{"formula": "Pt8Bi intermetallic", "sg": "C2/m", "xc": "r²SCAN", "D(E) averaged from about 0.4 eV below to about 0.4 eV above E_F [states/eV per atom]": 1.014}
{"formula": "La2CoPd3Ge4", "sg": "P4mm", "xc": "GGA-PBEsol", "D(E) averaged from about 0.4 eV below to about 0.4 eV above E_F [states/eV per atom]": 0.652}
{"formula": "Th2Zn17-type Y2Fe17", "xc": "N12", "D(E) averaged from about 0.4 eV below to about 0.4 eV above E_F [states/eV per atom]": 1.137, "electron spin polarization in an energy window around E_F [%]": -23.32, "largest on-site spin moment [μ_B]": 2.550, "measured": "ordered moment = 1.94 μB (for Fe, 10 K, neutron powder diffraction)"}
{"formula": "YPdTl intermetallic", "sg": "P31m", "case": "In-on-Tl substitution (InTl), 1 of 9 replaced", "xc": "GGA-PBEsol", "D(E) averaged from about 0.4 eV below to about 0.4 eV above E_F [states/eV per atom]": 0.612}
{"formula": "MnMo11Ru4C8N8", "sg": "P3m1", "xc": "r²SCAN", "D(E) averaged from about 0.4 eV below to about 0.4 eV above E_F [states/eV per atom]": 0.533}
{"formula": "lanthanum aluminum oxide (La4Al3O10)", "sg": "I4/mmm", "xc": "DFT-LDA", "D(E) averaged from about 0.4 eV below to about 0.4 eV above E_F [states/eV per atom]": 0.169}
{"formula": "austenite (Fe)", "case": "Au on a lattice site (AuFe), 1 of 27 replaced", "xc": "r²SCAN", "D(E) averaged from about 0.4 eV below to about 0.4 eV above E_F [states/eV per atom]": 0.866, "electron spin polarization in an energy window around E_F [%]": -69.23, "net magnetic moment of the simulation cell (spin only) [μ_B]": 74.21, "largest on-site spin moment [μ_B]": 2.963}
{"formula": "nickel germanide (Ni2Ge)", "sg": "P63/mmc", "case": "Sb-on-Ge substitution (SbGe), 1 of 12 replaced", "xc": "GGA-PBEsol", "D(E) averaged from about 0.4 eV below to about 0.4 eV above E_F [states/eV per atom]": 0.579}
{"formula": "NiPt2Ag5 intermetallic", "sg": "Cmmm", "xc": "HSE", "D(E) averaged from about 0.4 eV below to about 0.4 eV above E_F [states/eV per atom]": 0.247, "electron spin polarization in an energy window around E_F [%]": -5.99, "Voigt–Reuss–Hill shear modulus [GPa]": 32.95, "Young's modulus E in the Hill approximation [GPa]": 90.99, "largest on-site spin moment [μ_B]": 1.006, "ν (Hill average)": 0.381}
{"formula": "iron tin carbide (Fe3SnC)", "sg": "Pm-3m", "case": "As-on-Sn substitution (AsSn), 1 of 8 replaced", "xc": "r²SCAN", "D(E) averaged from about 0.4 eV below to about 0.4 eV above E_F [states/eV per atom]": 0.816}
{"formula": "platinum palladium silicide (PtPdSi)", "sg": "P4/nmm", "case": "neutral Pd-on-Si antisite (PdSi), 24-atom simulation cell", "xc": "MGGAC", "D(E) averaged from about 0.4 eV below to about 0.4 eV above E_F [states/eV per atom]": 0.352}
{"formula": "Rh2Ni5Al7 intermetallic", "sg": "P2/m", "case": "neutral Al vacancy (VAl) (site 2 of 4), 28-atom simulation cell", "xc": "SOGGA", "D(E) averaged from about 0.4 eV below to about 0.4 eV above E_F [states/eV per atom]": 0.469}
{"formula": "V3W3Mo intermetallic", "sg": "P-1", "case": "Ti-on-Mo substitution (Ti_Mo), 1 of 4 replaced", "xc": "r²SCAN", "D(E) averaged from about 0.4 eV below to about 0.4 eV above E_F [states/eV per atom]": 0.852}
{"formula": "Sc3Pd2Zn7 intermetallic", "sg": "C2/m", "case": "neutral Sc vacancy (VSc) (15-fold site), 36-atom simulation cell", "xc": "GGA-PBEsol", "D(E) averaged from about 0.4 eV below to about 0.4 eV above E_F [states/eV per atom]": 0.661}
{"formula": "V2Ru5Ir intermetallic", "sg": "Amm2", "xc": "DFT-LDA", "D(E) averaged from about 0.4 eV below to about 0.4 eV above E_F [states/eV per atom]": 1.127}
{"formula": "MoNiAl10 intermetallic", "sg": "R-3", "case": "Mn-on-Ni substitution (MnNi), 1 of 4 replaced", "xc": "r²SCAN", "D(E) averaged from about 0.4 eV below to about 0.4 eV above E_F [states/eV per atom]": 0.444}
{"formula": "hafnium zirconium nitride (HfZr6N7)", "sg": "I4/mmm", "case": "O-on-N substitution (ON) (site 2 of 4), x_O = 14.3%", "xc": "HSE", "D(E) averaged from about 0.4 eV below to about 0.4 eV above E_F [states/eV per atom]": 0.294}
{"formula": "1T-SiTe2", "case": "Mn-on-Si substitution (MnSi), 1 of 9 replaced", "xc": "HSE", "remark": "doubtful", "D(E) averaged from about 0.4 eV below to about 0.4 eV above E_F [states/eV per atom]": 0.260, "net magnetic moment of the simulation cell (spin only) [μ_B]": 2.619}
{"formula": "calcium zinc silicide (CaZn4Si3)", "sg": "P4/mmm", "xc": "HSE12s", "D(E) averaged from about 0.4 eV below to about 0.4 eV above E_F [states/eV per atom]": 0.149, "Voigt–Reuss–Hill shear modulus [GPa]": 42.29, "Young's modulus E in the Hill approximation [GPa]": 106.4, "stiffness matrix element C11 [GPa]": 117.6, "stiffness matrix element C12 [GPa]": 48.96, "stiffness matrix element C13 [GPa]": 48.19}
{"formula": "SnSi4C", "sg": "Imm2", "case": "neutral Si vacancy (site 2 of 4), 30-atom cell", "xc": "r²SCAN", "D(E) averaged from about 0.4 eV below to about 0.4 eV above E_F [states/eV per atom]": 0.067}
{"formula": "hafnium titanium molybdenum nitride (HfTi2MoN4)", "sg": "P-3m1", "case": "neutral Hf-on-Ti antisite (HfTi), 32-atom simulation cell", "xc": "r²SCAN", "D(E) averaged from about 0.4 eV below to about 0.4 eV above E_F [states/eV per atom]": 0.442}
{"formula": "palladium selenide (Pd5Se8)", "sg": "I-4m2", "case": "neutral Se self-interstitial (Se_i), 26-atom simulation cell", "xc": "r2SCAN+SOC", "D(E) averaged from about 0.4 eV below to about 0.4 eV above E_F [states/eV per atom]": 0.413}
{"formula": "FeCo2Ga", "sg": "Fm-3m", "case": "Ir substituting for Co, 1 in 16", "xc": "r²SCAN", "D(E) averaged from about 0.4 eV below to about 0.4 eV above E_F [states/eV per atom]": 0.439, "electron spin polarization in an energy window around E_F [%]": -15.16, "net magnetic moment of the simulation cell (spin only) [μ_B]": 41.21, "largest on-site spin moment [μ_B]": 2.993}
{"formula": "HfPtAl intermetallic", "sg": "P31m", "case": "neutral Al vacancy (VAl), 27-atom simulation cell", "xc": "GGA-PBEsol", "D(E) averaged from about 0.4 eV below to about 0.4 eV above E_F [states/eV per atom]": 0.452}